Calculated properties

With DFT (PBE), we obtain for a film with its surfaces parallel to the (0001) planes of Pt2Ga3 (ca. 10 Å thick, outermost gallium exchanged for germanium) a density of states within about 0.2 eV of the Fermi level of 0.519 states/eV per atom.
Calculations on the neutral V(Si) defect in beta-silicon nitride (cell size N_atoms = 28) with DFT (PBEsol) (remark: doubtful: the moment doesn't fit the electron count, so bands are partly filled on this k-mesh) yield a net spin moment of the cell of 3.473 μB and a largest spin moment on one atom of 0.653 μB.
With PET-OMat-S (machine-learned potential), we obtain for the Sn(In) defect (site 1 of 2) in InGa2N3 (P3m1, #156) (1 out of 6) a substitution energy of 0.07 eV.
With vdW-DF-cx, we obtain for the neutral H(i) defect in platinum (Fm-3m, #225) (cell size N_atoms = 27) (remark: doubtful: the result may have an error that comes from the set-up or the analysis) a density of states within about 0.4 eV of the Fermi level of 1.409 states/eV per atom.
With LAK, we obtain for the Sb(Mg) defect in Mg2ZnO3 (P-3m1, #164) (+1.2% biaxial strain in the (0001) plane (cubic {111}), 1 in 8 substituted) a calculated widest gap near the Fermi level of 1.958 eV and a calculated gap between filled and empty levels of 0.000 eV.
Calculations on Sn substituting for Zr (6-fold site) in Zr4Ni2N (Fd-3m) (1 in 16) with DFT (PBEsol) yield a density of states within about 0.4 eV of the Fermi level of 0.928 states/eV per atom.
Calculations on the (111) surface of Cu2O (Pn-3m) (9.8 Å film) with MACE-MPA-0 (machine-learned potential) yield a surface energy of 0.78 J/m².
Calculations on TaNb2V3N6 (P-6) with PET-MAD-S 1.6 (machine-learned potential) yield a formation energy of -1.23 eV per atom.
In the lab, Fe (bcc, Im-3m) shows a mean surface energy of 2.1 J/m². With SevenNet-l3i5 (machine-learned potential), we obtain for the (001) surface of bcc Fe (Im-3m) (7.0 Å film) a surface energy of 2.38 J/m².
Calculations on a neutral N vacancy (next to 3 In and 3 Sc) in ScInN2 (R-3m) (32-atom cell, from the pure elements) with PET-MAD-S 1.6 (machine-learned potential) yield a formation energy of 2.57 eV.
Calculations on SnGeSi2O8 (P1, #1) with RPBE (remark: doubtful: it includes the strain energy of another functional's geometry) yield a formation energy of -1.93 eV per atom.
Experiment gives InSb (F-43m) a formation enthalpy of -31.13 kJ/mol (298 K). With DFT (PBEsol), we obtain for beta-tin-type indium(III) antimonide (I-4m2, #119) a formation energy of -0.02 eV per atom.
Calculations on InGaSe2 (R3m) with PBE+D3(BJ) yield an electron effective mass of 0.08 electron masses.
Experiment gives TiTe2 (1T-CdI2 type, P-3m1) a work function of 5.5 eV ((001) face, very-low-energy electron diffraction). Calculations on a freestanding sheet of 1T-titanium ditelluride (N = 4 layers) with PBEsol+D3(BJ)-ATM yield a work function of 4.85 eV.
With DFT-LDA, we obtain for the neutral V(Se) defect (site 3 of 3) in ordered Sb2Te1.5Se1.5 (P1, #1) (pure-element reservoirs, 30-atom supercell) a formation energy of 1.88 eV.
Experimentally, Mg0.5Zn0.5O (alloy, P63mc) has a band gap of 4.5 eV (film). With DFT (PBE), we obtain for a (11-20) slab of ordered Mg0.5Zn0.5O (P3m1, #156) (thickness t = 9.9 Å) a calculated band gap of 2.04 eV.
With SevenNet-0 (machine-learned potential), we obtain for a (100) slab of MnCoB2 (Pmn2_1, #31) (thickness t = 6.0 Å) a surface energy of 2.60 J/m².
With DFT (PBE), we obtain for the (110) surface of LiTiO2 (P4/mmm) (8.4 Å film) a calculated band gap of 0.00 eV.
Calculations on Cl substituting for O (next to 2 Ti) in BaTiO3 (Amm2) (8.33% Cl) with DFT (PBEsol) yield a lattice constant a of 4.256 Å, a lattice constant b of 5.621 Å, a lattice constant c of 5.621 Å, a mean distance from the doped site to its 2 nearest neighbours of 2.363 Å and a change in volume per atom of 6.024 %.
With DFT (PBEsol), we obtain for the (11-20) surface of nickeline (NiAs) (P63/mmc) (5.4 Å film) a mean distance to the nearest neighbour of 2.322 Å, a distance between the film's outermost nuclei of 3.627 Å and a shortest distance between two atoms of 2.287 Å.
With DFT (PBE), we obtain for a sheet of HfSn2S3Se3 a calculated band gap of 0.61 eV.
With r2SCAN+rVV10, we obtain for NbWS4 (P1) (remark: doubtful) a density of states within about 0.4 eV of the Fermi level of 0.398 states/eV per atom.
Calculations on a (11-20) slab of Ga2AlP2Sb (P3m1, #156) (thickness t = 6.0 Å) with DFT (PBEsol) yield a surface energy of 0.72 J/m².
Calculations on a (0001) slab of Mn3Sn (P6_3/mmc, #194) (thickness t = 4.2 Å) with DFT (PBEsol) yield a work function of 4.52 eV.
With MACE-MPA-0 (machine-learned potential), we obtain for Al4N2SbP (Pm, #6) a formation energy of -0.69 eV per atom.
With DFT (PBE), we obtain for ordered PtGe0.5Si0.5 (Pmc2_1, #26) a lattice constant a of 3.683 Å, a lattice constant b of 6.092 Å, a lattice constant c of 5.742 Å, a density of 12.65 g/cm³, a mean distance to the nearest neighbour of 2.449 Å and a shortest distance between two atoms of 2.404 Å.
With DFT (PBEsol), we obtain for a (11-20) slab of CoPd (P-6m2, #187) (thickness t = 5.3 Å) a work function of 4.65 eV.
Calculations on the Sn(Sb) defect in pyrite-type platinum diantimonide (Pa-3, #205) (1 out of 16) with DFT (PBE) yield a substitution energy of 0.22 eV.
With DFT (PBE), we obtain for a (100) slab of orthorhombic calcium zirconium oxide (thickness t = 11.6 Å) a mean distance to the nearest neighbour of 2.091 Å, a distance between the film's outermost nuclei of 10.47 Å and a shortest distance between two atoms of 1.943 Å.
With PET-OMAD-S (machine-learned potential), we obtain for a neutral Cu interstitial in SiGe (C2/m) (under -1% of biaxial strain in the (11-20) plane ({110} on the underlying cubic axes), 36-atom cell, Si-rich) a formation energy of 1.54 eV.
With PET-MAD-S 1.6+D3(BJ) (machine-learned potential), we obtain for In2AlGaSb4 (P-42m, #111) a volume of 31.5 Å³ per atom.
With DFT (PBE), we obtain for a (010) slab of PbGeO4 (Cmmm, #65) (thickness t = 3.4 Å) a mean distance to the nearest neighbour of 1.978 Å, a distance between the film's outermost nuclei of 2.337 Å and a shortest distance between two atoms of 1.934 Å.